DFT results

r²SCAN+rVV10 run on LuAgCs2I6 (Fm-3m, cubic) finished: density ρ = 5.20 g/cc, cohesion energy = 3.20 eV/atom
PBEsol run on Li2CoRhO4 (P2/m) finished: density ρ = 5.77 g/cc
perturbation theory for the dielectric response (r²SCAN) run on Zn2GeSe4 (I-4, tetragonal) finished: high-frequency relative permittivity used in polaron modelling = 7.29
r²SCAN+rVV10 run on CdCl2 (R-3m, rhombohedral) finished: static relative permittivity = 6
r²SCAN+rVV10 run on KNa2Sb (Fm-3m) finished: V/N = 28 Å³/atom
r²SCAN+rVV10 run on SnZnK2 (Cmcm, orthorhombic) finished: V/N = 35 Å³/atom
Boltzmann equation in PET-MAD, on a structure that the potential relaxed and DFT didn't run on ZrIBr (P-3m1), temperature: 300 finished: isotropic average of the lattice thermal conductivity κl at 300 K from MLP-based BTE calculations = 11.52 W m⁻¹ K⁻¹, largest principal value of the lattice thermal conductivity tensor at 300 K (machine learning interatomic potential, phonon BTE) = 16.98 W m⁻¹ K⁻¹, lowest principal lattice thermal conductivity (LTC) at 300 K from a phonon BTE calculation with a machine learning potential (MLP) = 0.59 W m⁻¹ K⁻¹, highest-to-lowest directional ratio of lattice thermal conductivity κl at 300 K obtained by solving the BTE with a machine learning potential (MLP) = 28.92, κL,avg (300 K, isotopically pure, BTE, MLIP) = 11.71 W m⁻¹ K⁻¹, average phonon broadening relative to mode frequency at 300 K from the BTE with a machine-learning force field = 0.7 %
r²SCAN+rVV10 run on CdGaSbS4 (I-4) finished: magnetic moment per atom = 0.0 μB per atom
r²SCAN+rVV10 run on SnEu2Cl6 (Immm, orthorhombic) finished: calculated bandgap energy = 0.6 eV
HSE06 run on MgCl2O4 (P-1, triclinic) finished: calculated bandgap energy = 4.2 eV
r²SCAN+rVV10 run on Na2CN2 (C2/m, monoclinic) finished: static relative permittivity = 6
HSE06 run on monoclinic NaSbS2 finished: calculated bandgap energy = 1.2 eV; vs observed: optical gap = 1.73 eV (at room temperature, by diffuse reflectance, on a powder)
r2SCAN run on RbCdSb (P213) finished: density ρ = 4.63 g/cc, decomposition energy (negative if stable) = 65 meV per atom, cohesion energy = 1.91 eV/atom
r2SCAN run on AlGaCaS4 (I-4, tetragonal) finished: hydrostatic piezoelectric coefficient dh = 0.0 pC/N, maximum shear piezoelectric coefficient = 82.3 pC/N, maximum thickness-shear mode (TSM) coupling k² = 23.7 %
r2SCAN run on YB3O6 (P1, triclinic) finished: static relative permittivity = 6
r2SCAN run on Sn2Mg2Ba (P4/nmm, tetragonal) finished: formation energy = -0.6 eV/atom
LDA run on trigonal ZrLi2F6 finished: TDDFT absorption depth at 30.4 nm = 9.3 nm, TDDFT absorption depth at 58.4 nm = 8.6 nm, reflectivity at 30.4 nm (TDDFT) = 1.93 %, reflectivity at 58.4 nm (TDDFT) = 6.8 %, absorption length ratio L_abs(30.4 nm)/L_abs(58.4 nm) = 1.1
r²SCAN+rVV10 run on AuKS (Cmcm, orthorhombic) finished: density ρ = 5.65 g/cc, decomposition energy (negative if stable) = -22 meV per atom, cohesion energy = 3.45 eV/atom
vdW-DF3-opt2 run on PdZr2S4 (Cm) finished: magnetic moment per atom = 0.0 μB per atom
r2SCAN run on ScKH2O (P4/mmm, tetragonal) finished: V/N = 14 Å³/atom
PET-OMAD, anharmonic (SCPH) (on a structure that the potential relaxed and DFT didn't) run on KRbCs2O4 (P-6m2, hexagonal), temperature: 300 finished: MLIP-based SCPH lowest static phonon frequency of the superlattice at 300 K = 11 cm⁻¹, lowest static phonon frequency among unit-cell-doubling modes at 300 K from SCPH using a machine-learning interatomic potential = 11 cm⁻¹, anharmonicity measure σ^A at 300 K (SCPH, MLIP) = 0.37, vibrational free energy F_vib at T = 300 K (SCPH, ML potential) = -32.3 meV per atom, lowest temperature of dynamical stability from SCPH with an MLIP = 120 K
PBE run on LaRu2P2 (I4/mmm), compare: elements finished: DFT-PBE atomic volume = 17.81 Å³/atom, PBE formation energy = -1.052 eV/atom
isotropic Eliashberg theory in r²SCAN run on rhombohedral MoB2 finished: isotropic Eliashberg Tc = 0.6 K
r2SCAN run on Ba5O4(O2) (Cm) finished: electronic part of the relative permittivity (εel) = 3.83, frequency of the lowest Γ-point optical mode = 43 cm⁻¹, highest zone-centre phonon wavenumber with the longitudinal-optical (LO) correction = 931 cm⁻¹, average frequency of the IR-active modes = 116 cm⁻¹